First-principles data

We ran MACE-MPA-0+D3(BJ) (machine-learned potential) on AlGaAs₂ (space group P3m1, No. 156) (superlattice with 1/1 periodicity) and found that its modulus of rigidity (Hill average) is 33.39 GPa and its E_Hill is 88.24 GPa. We ran PET-OMat-S (machine-learned potential) on TaVCN (space group Pmn2₁, No. 31) (superlattice with 1/1 periodicity) and found that its modulus of rigidity (Hill average) is 193.4 GPa, its E_Hill is 477.9 GPa, its νH is 0.235, its polycrystalline longitudinal elastic wave velocity vl is 7.271 km s⁻¹, its transverse elastic wave velocity in the polycrystal is 4.278 km s⁻¹ and its Debye temperature derived from elastic moduli is 652.4 K. We ran SevenNet-l3i5 (machine-learned potential) on Hf₃Zr₃O₂ (space group P321, No. 150) (superlattice with 1/1 periodicity) and found that its modulus of rigidity (Hill average) is 46.77 GPa, its E_Hill is 125.1 GPa, its maximum zone-centre phonon frequency ω_max of the modelled cell is 340.1 cm^-1, its νH is 0.337, its polycrystalline longitudinal elastic wave velocity vl is 4.424 km s⁻¹ and its transverse elastic wave velocity in the polycrystal is 2.191 km s⁻¹. When Be8Cu2MgCd (space group P-4m2) (1 + 1 superlattice) is calculated with SevenNet-0 (machine-learned potential), the modulus of rigidity (Hill average) is 41.89 GPa, the E_Hill is 112.5 GPa, the νH is 0.343, the polycrystalline longitudinal elastic wave velocity vl is 6.244 km s⁻¹, the transverse elastic wave velocity in the polycrystal is 3.052 km s⁻¹ and the Debye temperature derived from elastic moduli is 468.6 K. We ran MACE-MPA-0 (machine-learned potential) on SnPbSTe (space group Pm) (1 + 1 superlattice) and found that its modulus of rigidity (Hill average) is 11.23 GPa, its E_Hill is 29.17 GPa, its maximum zone-centre phonon frequency ω_max of the modelled cell is 178.1 cm^-1, its νH is 0.298, its polycrystalline longitudinal elastic wave velocity vl is 2.510 km s⁻¹ and its transverse elastic wave velocity in the polycrystal is 1.346 km s⁻¹. When Fe₂MnNiB₄ (space group Pm, No. 6) (superlattice with 1/1 periodicity) is calculated with SevenNet-0 (machine-learned potential), the modulus of rigidity (Hill average) is 76.86 GPa, the E_Hill is 207.4 GPa and the maximum zone-centre phonon frequency ω_max of the modelled cell is 721.0 cm^-1. We ran PET-MAD-S 1.6 (machine-learned potential) on Ta₂MoWCN (space group P2/m, No. 10) (superlattice with 2/2 periodicity) and found that its modulus of rigidity (Hill average) is 93.75 GPa, its E_Hill is 252.2 GPa, its νH is 0.345, its polycrystalline longitudinal elastic wave velocity vl is 5.262 km s⁻¹, its transverse elastic wave velocity in the polycrystal is 2.559 km s⁻¹ and its Debye temperature derived from elastic moduli is 364.9 K. When V2NbCN2 (space group Amm2) is calculated with PET-MAD-S 1.6 (machine-learned potential), the modulus of rigidity (Hill average) is 137.3 GPa, the E_Hill is 347.0 GPa, the maximum zone-centre phonon frequency ω_max of the modelled cell is 752.1 cm^-1, the νH is 0.264, the polycrystalline longitudinal elastic wave velocity vl is 8.123 km s⁻¹ and the transverse elastic wave velocity in the polycrystal is 4.602 km s⁻¹. We ran MACE-MPA-0 (machine-learned potential) on TiWC (space group P3m1) and found that its modulus of rigidity (Hill average) is 110.9 GPa, its E_Hill is 291.6 GPa, its C11 is 450.2 GPa, its C12 is 182.2 GPa, its C13 is 152.4 GPa and its C33 is 487.1 GPa. We ran DFT (r2SCAN) on BaAgBi (space group P6₃/mmc, No. 194) and found that its modulus of rigidity (Hill average) is 24.71 GPa, its E_Hill is 61.15 GPa, its C11 is 90.48 GPa, its C12 is 32.08 GPa, its C13 is 19.31 GPa and its C33 is 48.16 GPa. We ran EAM (force field) on CoAgCu₂ (space group I4/mmm, No. 139) (remark: not the ground state) and found that its modulus of rigidity (Hill average) is 27.60 GPa, its E_Hill is 77.03 GPa, its C11 is 138.4 GPa, its C12 is 116.4 GPa, its C13 is 115.1 GPa and its C33 is 135.1 GPa. We ran MACE-MPA-0 (machine-learned potential) on MnNi₃Al₂Zn₂ (space group P4/mmm, No. 123) (superlattice with 4/4 periodicity) and found that its modulus of rigidity (Hill average) is 43.87 GPa, its E_Hill is 118.1 GPa, its C11 is 177.0 GPa, its C12 is 104.4 GPa, its C13 is 125.9 GPa and its C33 is 123.4 GPa. When TaVCo6 (space group Cmme) (2 + 2 superlattice) is calculated with MACE-MPA-0 (machine-learned potential), the modulus of rigidity (Hill average) is 91.64 GPa, the E_Hill is 240.0 GPa, the νH is 0.309, the polycrystalline longitudinal elastic wave velocity vl is 5.669 km s⁻¹, the transverse elastic wave velocity in the polycrystal is 2.978 km s⁻¹ and the Debye temperature derived from elastic moduli is 436.0 K. When SnGeSi₄ (space group I4̄m2, No. 119) (superlattice with 1/1 periodicity) is calculated with DFT (PBEsol), the modulus of rigidity (Hill average) is 50.21 GPa, the E_Hill is 123.9 GPa, the maximum zone-centre phonon frequency ω_max of the modelled cell is 462.1 cm^-1, the νH is 0.234, the Vickers hardness (empirical model) is 7.582 GPa and the polycrystalline longitudinal elastic wave velocity vl is 6.227 km s⁻¹. When cubic SrCl₂ is calculated with DFT (r2SCAN), the modulus of rigidity (Hill average) is 14.99 GPa, the E_Hill is 39.66 GPa, the C11 is 73.29 GPa, the C12 is 19.44 GPa, the C44 is 9.91 GPa and the νH is 0.323. Experimentally, it has a shear modulus of 16.1 GPa (fluorite), a C11 of 68 GPa (fluorite, single crystal, 300 K, ultrasonic), a C12 of 16.4 GPa (195 K, ultrasonic pulse echo), a C44 of 9.72 GPa and a Poisson's ratio of 0.328 (fluorite, 300 K, Hill average from single-crystal constants, resonance). We ran SevenNet-l3i5 (machine-learned potential) on V₂TaTiC₄ (space group P2/m, No. 10) (superlattice with 1/1 periodicity) and found that its modulus of rigidity (Hill average) is 161.6 GPa, its E_Hill is 409.3 GPa, its νH is 0.266, its polycrystalline longitudinal elastic wave velocity vl is 7.983 km s⁻¹, its transverse elastic wave velocity in the polycrystal is 4.507 km s⁻¹ and its Debye temperature derived from elastic moduli is 695.6 K. When Pb₂CSi (space group P4̄m2, No. 115) is calculated with PET-OMAD-S (machine-learned potential), the modulus of rigidity (Hill average) is 28.26 GPa, the E_Hill is 73.62 GPa, the C11 is 104.3 GPa, the C12 is 32.49 GPa, the C13 is 50.02 GPa and the C33 is 85.56 GPa. We ran MEAM (force field) on L10 NiPd (space group P4/mmm, No. 123) (superlattice with 1/1 periodicity) and found that its modulus of rigidity (Hill average) is 66.09 GPa, its E_Hill is 177.5 GPa, its νH is 0.343, its polycrystalline longitudinal elastic wave velocity vl is 5.140 km s⁻¹, its transverse elastic wave velocity in the polycrystal is 2.515 km s⁻¹ and its Debye temperature derived from elastic moduli is 356.6 K. We ran MEAM (force field) on Mn₂Fe₂CoNi (space group P4mm, No. 99) (superlattice with 1/1 periodicity) and found that its modulus of rigidity (Hill average) is 38.96 GPa, its E_Hill is 108.5 GPa, its νH is 0.393, its polycrystalline longitudinal elastic wave velocity vl is 5.240 km s⁻¹, its transverse elastic wave velocity in the polycrystal is 2.203 km s⁻¹ and its Debye temperature derived from elastic moduli is 326.8 K. When K4BrClI2 (space group P21/m) (2 + 2 superlattice) is calculated with PET-OMAD-S+D3(BJ) (machine-learned potential), the modulus of rigidity (Hill average) is 7.87 GPa and the E_Hill is 20.43 GPa. When Co₂NiPtCu₄ (space group P4mm, No. 99) (superlattice with 1/1 periodicity) is calculated with PET-OMat-S (machine-learned potential), the modulus of rigidity (Hill average) is 69.98 GPa, the E_Hill is 184.3 GPa, the C11 is 286.0 GPa, the C12 is 89.32 GPa, the C13 is 144.5 GPa and the C33 is 191.6 GPa. When CsCl-type RbCl is calculated with RPBE, the modulus of rigidity (Hill average) is 6.70 GPa, the E_Hill is 17.47 GPa, the C11 is 37.32 GPa, the C12 is 3.54 GPa, the C44 is 3.19 GPa and the νH is 0.303. In the lab, RbCl (Fm-3m) shows a Young's modulus of 19 GPa (polycrystal, 298 K) and a Poisson's ratio of 0.297 (isotropic average of measured elastic constants). In the lab, RbCl (rock salt, Fm-3m) shows a shear modulus of 7.63 GPa (295 K, Hill average from single-crystal stiffnesses, ultrasonic pulse). When Ga₂AlBN₂As₂ (space group Pm, No. 6) (superlattice with 1/1 periodicity) is calculated with SevenNet-l3i5 (machine-learned potential), the modulus of rigidity (Hill average) is 25.62 GPa and the E_Hill is 68.86 GPa. We ran PET-MAD-S 1.6 (machine-learned potential) on TiPtSe₂Te₂ (space group P3m1, No. 156) (superlattice with 1/1 periodicity) and found that its modulus of rigidity (Hill average) is 18.32 GPa, its E_Hill is 46.16 GPa, its C11 is 91.80 GPa, its C12 is 26.95 GPa, its C13 is 16.52 GPa and its C33 is 30.31 GPa.